Simulation summary

Q: What does r²SCAN+rVV10 give for LaPt4Ga6 [P-6m2]?
A: The average volume per atom is 17.1 Å³/atom.

Task: estimate the r2SCAN result for Sc3NiSi3 [Pnma].
Answer: average volume per atom 16.5 Å³/atom

Q: What does vdW-DF-cx give for rock-salt SrO [Fm-3m]?
A: The average volume per atom is 16.9 Å³/atom.
In experiments on it, the volume is 17.01 Å³/atom (diffraction).

Q: What does r2SCAN give for Fe8Al3 [R-3m]?
A: The average volume per atom is 12.2 Å³/atom.

Q: What does r²SCANh give for SrTi2Nb2O6 [P4/mmm]?
A: The average volume per atom is 12.1 Å³/atom.

Q: What does r2SCAN give for Cs2Ti4O9 [C2/m]?
A: The average volume per atom is 15.0 Å³/atom.

Q: What does r2SCAN give for Ta16SiC8As7 [P-6m2]?
A: The average volume per atom is 14.1 Å³/atom.

Q: What does HSE06 give for ZnMnF6 [R-3]?
A: The average volume per atom is 12.5 Å³/atom.